At the r²SCAN+rVV10 level, tetragonal ZrOS in P4/nmm shows a crystal density of 5.64 g/cm^3, a ΔE vs. competing phases of 8 meV per atom and a cohesive energy per atom of 6.81 eV atom⁻¹. In the lab, ZrOS (phase not stated) shows a density of 4.87 g/cm³. At the r²SCAN+rVV10 level, NbTa2S6 in P6_3/mcm shows a cell volume per atom of 19.6 Å^3/atom. At the DFT (r2SCAN) level, TmLuF6 in P-6 (remark: 4f levels left out) shows a calculated VBM–CBM gap of 8.74 eV. According to r²SCAN+rVV10, FeBiO3 in Pcca has an energy advantage of parallel spin alignment over the best alternative arrangement of -249.2 meV per magnetic atom. At the DFT (r2SCAN) level, ThBaO3 in Imma shows a cell volume per atom of 18.4 Å^3/atom. Experiment gives ThBaO3 (Pm-3m) a volume of 17.98 Å³/atom (diffraction). According to a learned potential, which relaxed it where DFT didn't, LiH4PO5 in P1 has a V (MLIP-relaxed) of 8.96 Å^3/atom, a formation energy E_f from a purely MLIP-based relaxation of -1.769 eV atom⁻¹ and a MLIP hull distance at the MLIP-optimized geometry of 41 meV per atom. According to DFT (r2SCAN), Rh3Fe3Si2 in P-4m2 has an enthalpy of formation of -0.48 eV atom⁻¹. According to hybrid DFT (HSE06), Ti3Li4O8 in P2 has a calculated Eg^dir of 3.84 eV. At the DFT (r2SCAN) level, CuFe2CrS5 in Pnma shows a crystal density of 3.84 g/cm^3, a ΔE vs. competing phases of 39 meV per atom and a cohesive energy per atom of 4.15 eV atom⁻¹. According to r²SCAN+rVV10, CuPbTeO4 in Cc has a calculated VBM–CBM gap of 1.04 eV. At the DFT (r2SCAN) level, Co4Fe2MnTi in I4/mmm shows an enthalpy of formation of -0.28 eV atom⁻¹. At the r²SCAN with independent particles and HSE06's gap, where absorption reaches 1 per μm level, LiThFeH5 in Imm2 (gap: HSE06, wavelength: 589, thickness: 500) (remark: by direct transitions alone, 0.23 eV above the indirect gap) shows an absorption onset (α = 1 μm⁻¹) of 1.23 eV.